Calculated properties

GFN1-xTB (tight binding) run on PtSSe, sheet finished: calculated band gap = 0.0 eV
PBE0 run on LiLaHfTiO6 [F-43m, No. 216] finished: calculated band gap = 4.7 eV
GW (G0W0@PBE) run on 2H-GaAs finished: calculated band gap = 0.8 eV; vs measured: GaAs (phase not stated): band gap = 1.4 eV (cesiated surface)
PBEsol run on ordered Zr0.25Ti0.75O2 [P2, No. 3], +0.8% uniaxial deformation along [001] finished: calculated band gap = 2.8 eV
PBE run on SrPd2As2 [I4/mmm, No. 139], (001) plane strained biaxially by +2% finished: calculated band gap = 0.0 eV; vs measured: unstrained SrPd2As2 (ThCr2Si2 type, collapsed tetragonal, I4/mmm): band gap = 0 eV (a metal, no gap)
r2SCAN+rVV10 run on SrTiO3 [Imma, No. 74], (001) plane strained biaxially by -0.8% finished: calculated band gap = 2.3 eV; vs measured: unstrained SrTiO3 (perovskite, Pm-3m): band gap = 3.1 eV (indirect)
PBE0@PBE run on ilmenite-type LiTaO3 finished: calculated band gap = 6.9 eV; vs measured: LiTaO3 (R3c): band gap = 4.8 eV (powder, UV-vis diffuse reflectance)
SCAN run on Ba2TiSnO6 [P4/mmm], -1% biaxial strain in the (110) plane finished: calculated band gap = 3.0 eV